First-principles data

Task: estimate the SevenNet-0 (machine-learned potential) result for ordered BaAgP0.5Sb0.5 (#187).
Answer: incompressibility 46 GPa

Task: estimate the HSE06@PBE result for h-BN (#194) (+1.5% strain along [0001], no Poisson relaxation).
Answer: computed min. direct gap 4.906 eV
In the lab, BN (hexagonal (layered), P63/mmc) shows a smallest direct gap of 6.42 eV (film, 300 K, photocurrent excitation spectroscopy).

Q: What does vdW-DF give for PbSnO3 (#99) (remark: without LO-TO splitting)?
A: The highest optical phonon frequency at Γ is 561 cm⁻¹.

Task: estimate the DFT (PBEsol) result for B4PAsSb2 (P3m1).
Answer: single-crystal elastic constant C33 335.7 GPa, single-crystal elastic constant C44 85.38 GPa, ν_VRH 0.170, empirically estimated Vickers hardness 15.93 GPa, v_L (polycrystal) 7.036 km s⁻¹ and aggregate shear-wave velocity V_S 4.437 km s⁻¹

Q: What does DFT (PBEsol) give for CoFe (#166)?
A: The mass density is 8.771 g/cm^3, the average nearest-neighbor distance is 2.478 Å, the length of lattice vector a is 2.495 Å, the c is 12.10 Å and the minimum distance from Co to any other atom is 2.478 Å.
As measured, CoFe (wairauite, Pm-3m) has a density of 8.23 g/cm³ (calculated from X-ray cell).

Task: estimate the DFT-LDA result for HfTa3C4 (#221).
Answer: computed energy gap 0.0 eV

Q: What does DFT-LDA give for PbBi2Nb2O9 (I4/mmm) (remark: doubtful: it includes the strain energy of another functional's geometry)?
A: The enthalpy of formation is -2.4 eV per atom.

Q: What does DFT (PBEsol) give for FeSi (#216)?
A: The mass density is 4.194 g/cm^3, the average nearest-neighbor distance is 2.210 Å, the length of lattice vector a is 5.103 Å and the minimum distance from Fe to any other atom is 2.210 Å.
Experiment gives FeSi (P213) a density of 6.1 g/cm³ (300 K).

Task: estimate the DFT (PBE) result for W3MoO12 (Amm2).
Answer: volume 14 A^3/atom

Task: estimate the DFT-LDA result for ZnGeO2 (Cm).
Answer: computed min. direct gap 2.249 eV

Q: What does DFT (PBEsol) give for Na2InScF6 (#225) (remark: without LO-TO splitting)?
A: The highest optical phonon frequency at Γ is 513 cm⁻¹.

Task: estimate the r2SCAN+D4 result for GaAlP2 (R3m) (+3.6% biaxial strain in the (0001) plane).
Answer: volume 21 A^3/atom

Q: What does HSE06@PBE give for BaSeO4 (#216) (P = 10 GPa)?
A: The computed min. direct gap is 5.471 eV.

Task: estimate the MACE-MPA-0 (machine-learned potential) result for LiZnSn2 (#164).
Answer: enthalpy of formation -0.1 eV per atom

Task: estimate the GLLB-SC result for InAl2N3 (#36) (biaxially strained by +2% in the (001) plane).
Answer: computed energy gap 3.5 eV

Q: What does PET-MAD-S 1.6 (machine-learned potential) give for ordered Ge0.5Si2.5N4 (#6) (ε_[001] = -0.75%, uniaxial)?
A: The volume is 11 A^3/atom.

Task: estimate the PBE+D3(BJ) result for ScSb3SeTe5 (#6).
Answer: mass density 6.268 g/cm^3, average nearest-neighbor distance 2.877 Å, length of lattice vector a 7.252 Å, b lattice parameter 4.159 Å, c 10.19 Å and conventional unit-cell parameter β 103.8 deg

Task: estimate the DFT (PBEsol) result for Zr2CO (P4/mmm) (remark: doubtful: it includes the strain energy of another functional's geometry).
Answer: energy relative to the R-3m ordering 81.03 meV/atom

Q: What does DFT (PBEsol) give for FeCo7 (Cmm2)?
A: The total magnetic moment per atom is 1.7 Bohr magnetons per atom.

Q: What does DFT-LDA give for SnSi4C3Ge2 (#160)?
A: The DOS within ~0.2 eV of E_F is 0.186 states/eV per atom.

Task: estimate the PBE+D3(BJ) result for ordered NbSSe0.5Te0.5 (#156).
Answer: volume 21 A^3/atom

Task: estimate the DFT (PBEsol) result for YNbO4 (#115) (remark: without LO-TO splitting).
Answer: highest optical phonon frequency at Γ 649 cm⁻¹
In the lab, YNbO4 (M fergusonite (monoclinic), C2/c) shows a highest zone-centre phonon of 815 cm⁻¹ (powder, Raman-active modes only, Raman spectroscopy).

Q: What does PET-OMat-S (machine-learned potential) give for LaAlO3 (#140)?
A: The volume is 11 A^3/atom.
Experiment gives LaAlO3 (Pm-3m) a volume of 11.08 Å³/atom (diffraction).

Task: estimate the vdW-DF2 result for RuIrO4 (#65) (biaxially strained by -1.5% in the (100) plane).
Answer: DOS within ~0.2 eV of E_F 0.512 states/eV per atom, strain energy per atom 9.374 meV/atom and mean biaxial stress (tension positive) -9.127 GPa